First-principles data

1. ZrMoVN3 [Imm2]: DFT (r2SCAN) density of states within about 0.2 eV of the Fermi level 0.582 states/eV per atom
2. TiCoSi [P-62m]: DFT (LDA) density of states within about 0.2 eV of the Fermi level 0.724 states/eV per atom
3. Li2AuSb [F-43m]: DFT (PBEsol) density of states within about 0.2 eV of the Fermi level 0.084 states/eV per atom
4. dinickel boride [I4/mcm], +1% axial strain in the [001] direction: mBEEF density of states within about 0.2 eV of the Fermi level 0.557 states/eV per atom
5. Cd2WMoN4 [P-6m2]: DFT (r2SCAN) density of states within about 0.2 eV of the Fermi level 0.112 states/eV per atom
6. HfPdCu [I4mm], (110) plane strained biaxially by -1.5%, remaining dimensions unchanged: WC density of states within about 0.2 eV of the Fermi level 0.397 states/eV per atom, mean Fermi velocity 4.937 10⁵ m/s
7. SrAuAs [P-6m2], +1.6% biaxial strain in the (0001) plane: DFT (LDA) density of states within about 0.2 eV of the Fermi level 0.039 states/eV per atom, energy relative to the unstrained cell 7.386 meV/atom, mean in-plane stress, positive in tension 3.191 GPa
8. fluorite-type PtSn2 [Fm-3m], +0.75% biaxial strain in the (111) plane: LDA+SOC density of states within about 0.2 eV of the Fermi level 0.380 states/eV per atom, mean Fermi velocity 8.087 10⁵ m/s
9. MgTaAu6 [P4/mmm]: OFR2 density of states within about 0.2 eV of the Fermi level 0.608 states/eV per atom
10. WRu3CoSi5 [P4mm], -1.2% biaxial strain in the (001) plane: DFT (r2SCAN) density of states within about 0.2 eV of the Fermi level 0.448 states/eV per atom, energy relative to the unstrained cell 4.895 meV/atom, mean in-plane stress, positive in tension -5.589 GPa
11. BaPbTa2O6 [P4/mmm]: vdW-DF3-opt1 density of states within about 0.2 eV of the Fermi level 0.348 states/eV per atom
12. RbMnSb [P4/nmm], lattice fixed to that of RbMnBi: PBEsol+SOC density of states within about 0.2 eV of the Fermi level 0.692 states/eV per atom, largest spin moment on one atom 3.869 μB, largest orbital moment on one atom, in size 0.051 μB [observed: unstrained RbMnSb (P4/nmm): ordered moment 4.22 μB (for Mn, at 9.9 K, by neutron diffraction)]
13. Co2AuSn4 [R-3m]: DFT (LDA) density of states within about 0.2 eV of the Fermi level 0.532 states/eV per atom
14. ordered Ta0.5Nb0.5W3 [P4/mmm]: vdW-DF3-opt1 density of states within about 0.2 eV of the Fermi level 0.393 states/eV per atom
15. HfBi [P213]: hybrid DFT (HSE06) density of states within about 0.2 eV of the Fermi level 0.359 states/eV per atom, shear modulus (Hill average) 52.62 GPa, Young's modulus (Hill average) 135.2 GPa, elastic constant C11 204.6 GPa, elastic constant C12 54.74 GPa, elastic constant C44 41.40 GPa
16. Ga5As4Sb [R-3m], on the lattice of In5As4Sb: DFT (LDA) (remark: doubtful) density of states within about 0.2 eV of the Fermi level 0.437 states/eV per atom
17. alpha-TiAu, biaxially strained by +2% in the (001) plane: DFT (r2SCAN) density of states within about 0.2 eV of the Fermi level 0.528 states/eV per atom, mean Fermi velocity 3.992 10⁵ m/s, energy relative to the unstrained cell 6.995 meV/atom, mean in-plane stress, positive in tension 3.615 GPa
18. Sc2TiN3 [P-3m1]: DFT (PBEsol) density of states within about 0.2 eV of the Fermi level 0.224 states/eV per atom
19. PtMo2Se2Te4 [P-6m2]: vdW-DF density of states within about 0.2 eV of the Fermi level 0.365 states/eV per atom
20. AuCu2AsSe4 [P-42m]: MS-B86bl density of states within about 0.2 eV of the Fermi level 0.664 states/eV per atom
21. ZrPd5In [P4/mmm]: DFT (LDA) density of states within about 0.2 eV of the Fermi level 0.242 states/eV per atom
22. Cu2Sb-type MnAlGe [P4/nmm], -0.5% uniaxial strain along [100]: optB88-vdW density of states within about 0.2 eV of the Fermi level 0.544 states/eV per atom, spin polarisation near the Fermi level -52.50 %, largest spin moment on one atom 1.744 μB [observed: unstrained MnAlGe (Cu2Sb type, P4/nmm): ordered moment 1.7 μB (for Mn, M(I) site)]
23. Y2CuO4 [I4/mmm]: DFT (LDA) density of states within about 0.2 eV of the Fermi level 0.097 states/eV per atom
24. RuCo3Ni3 [R3m], +2.25% biaxial strain in the (0001) plane: DFT (r2SCAN) (remark: doubtful: the average over energy may be far from the value at the Fermi level itself, and can even change the other way) density of states within about 0.2 eV of the Fermi level 1.134 states/eV per atom